Calculated properties

1. BaMnWO₆ (#149): HSE06 cell parameter a 5.098 Å, unit-cell parameter c 5.741 Å
2. Fe7Co (I4/mmm), Ni substituting for Fe (site 1 of 3), 1 in 28: PBEsol cell parameter a 3.955 Å, unit-cell parameter c 11.22 Å, ⟨d_NN⟩ (dopant site, 8-fold coordination) 2.436 Å, relative change in mean atomic volume 0.318 %
3. ordered Ta₀.₈₇₅Nb₀.₁₂₅ (#139): r2SCAN cell parameter a 4.673 Å, unit-cell parameter c 13.21 Å, crystallographic density D_x 15.65 g cm⁻³, average distance from each atom to its closest neighbor 2.854 Å, smallest interatomic separation 2.852 Å
4. Ni₆Cu₄Sn₃Bi (#8), Ga-for-Sn substitution (8-fold site), 1 in 9: r2SCAN cell parameter a 8.340 Å, lattice parameter b 3.844 Å, unit-cell parameter c 12.74 Å, ⟨d_NN⟩ (dopant site, 8-fold coordination) 2.458 Å, relative change in mean atomic volume -0.926 %
5. ordered Sc₀.₂₅In₀.₅Ga₀.₂₅N (#12): r2SCAN cell parameter a 10.57 Å, lattice parameter b 3.197 Å, unit-cell parameter c 5.544 Å, crystallographic density D_x 7.197 g cm⁻³, average distance from each atom to its closest neighbor 2.214 Å, lattice parameter β (conventional cell) 99.72 °
6. Zr₄C₃P (#166): r2SCAN cell parameter a 3.408 Å, unit-cell parameter c 34.27 Å
7. TaNbO₅ (#10): r2SCAN cell parameter a 6.216 Å, lattice parameter b 3.782 Å, unit-cell parameter c 7.337 Å
8. tetragonal U₃Si: r2SCAN cell parameter a 5.954 Å, unit-cell parameter c 8.542 Å, crystallographic density D_x 16.28 g cm⁻³, average distance from each atom to its closest neighbor 2.860 Å, smallest interatomic separation 2.821 Å [experiment: a = 6.03, c = 8.696 Å (δ, tetragonal), density = 15.58 g/cm³ (ε, body-centred tetragonal, theoretical density)]
9. MgYAl₄, thin (100)-oriented layer, about 9 Å thick ({11-20} on the underlying hexagonal axes): PBEsol cell parameter a 6.448 Å, lattice parameter b 8.097 Å, average distance from each atom to its closest neighbor 2.795 Å, thickness d from the bottommost to the topmost atom 6.999 Å
10. ZrGaSe (#129), S-for-Se substitution, 1 in 8: r2SCAN cell parameter a 3.671 Å, unit-cell parameter c 8.560 Å, ⟨d_NN⟩ (dopant site, 5-fold coordination) 2.757 Å, relative change in mean atomic volume -0.874 %
11. FeMoO₄ (#216): r2SCAN cell parameter a 8.479 Å
12. In₆Ga₂PtO₈ (#225), Tl-for-In substitution, 1 in 12: r2SCAN cell parameter a 10.06 Å, ⟨d_NN⟩ (dopant site, 5-fold coordination) 2.415 Å, relative change in mean atomic volume 0.796 %
13. MnP-type PdGe (#62): r2SCAN cell parameter a 5.750 Å, lattice parameter b 3.578 Å, unit-cell parameter c 6.275 Å, crystallographic density D_x 9.212 g cm⁻³, average distance from each atom to its closest neighbor 2.492 Å, smallest interatomic separation 2.492 Å [experiment: a = 5.782, b = 3.481, c = 6.259 Å (diffraction, on the paper's own axes)]
14. chalcopyrite CdSnAs₂ (#122), Zr-for-Sn substitution, 12.5% Zr: r2SCAN cell parameter a 6.144 Å, unit-cell parameter c 12.03 Å, ⟨d_NN⟩ (dopant site, 4-fold coordination) 2.607 Å, relative change in mean atomic volume -0.078 %
15. beta-Ga2O3 (C2/m): r2SCAN cell parameter a 12.26 Å, lattice parameter b 3.039 Å, unit-cell parameter c 5.808 Å, lattice parameter β (conventional cell) 103.8 ° [experiment: a = 4.982, c = 13.433 Å (298 K, on the paper's own axes)]
16. HfSi (#225): r2SCAN cell parameter a 5.341 Å, crystallographic density D_x 9.005 g cm⁻³, average distance from each atom to its closest neighbor 2.671 Å, mean Si–neighbor distance (6 nearest neighbors) 2.671 Å [experiment: HfSi (Pnma): density = 10.28 g/cm³ (X-ray)]
17. Mg3Ag2Ga4Al2 (P-3m1): r2SCAN cell parameter a 4.378 Å, unit-cell parameter c 12.44 Å
18. BeAg₂SnS₄ (#82), vanadium-for-Sn substitution, 1 in 4: r2SCAN cell parameter a 5.694 Å, unit-cell parameter c 10.25 Å, ⟨d_NN⟩ (dopant site, 4-fold coordination) 2.238 Å, relative change in mean atomic volume -2.054 %
19. BaAg₂SiSTe₃ (#8), B-for-Si substitution, 1 in 4: r2SCAN cell parameter a 8.821 Å, lattice parameter b 10.44 Å, unit-cell parameter c 6.601 Å, avg. dopant–NN distance 1.883 Å, relative change in mean atomic volume -3.530 %
20. Ni₄Cu₃Al₇ (#38): r2SCAN cell parameter a 2.907 Å, lattice parameter b 4.093 Å, unit-cell parameter c 28.69 Å
21. FeGa₃ (#136), Ru-for-Fe substitution, 1 in 8: PBEsol cell parameter a 6.211 Å, unit-cell parameter c 6.491 Å, ⟨d_NN⟩ (dopant site, 9-fold coordination) 2.508 Å, relative change in mean atomic volume 1.618 %
22. YTiSi₂O₇ (#5), H-for-O substitution (site 2 of 4), 14.3% H: r2SCAN cell parameter a 6.661 Å, lattice parameter b 8.679 Å, unit-cell parameter c 4.754 Å, avg. dopant–NN distance 1.534 Å, relative change in mean atomic volume 3.373 %
23. CoCu (#156), Ni-for-Cu substitution (site 4 of 4), 6.25% Ni: r2SCAN cell parameter a 2.492 Å, unit-cell parameter c 16.43 Å, ⟨d_NN⟩ (dopant site, 12-fold coordination) 2.503 Å, relative change in mean atomic volume -0.544 %
24. Mg₉Zr₃Zn₂Cu₂₂ (#157), far pair: r2SCAN cell parameter a 8.605 Å, unit-cell parameter c 8.026 Å, shortest Zn···Zn pair distance d_min 4.968 Å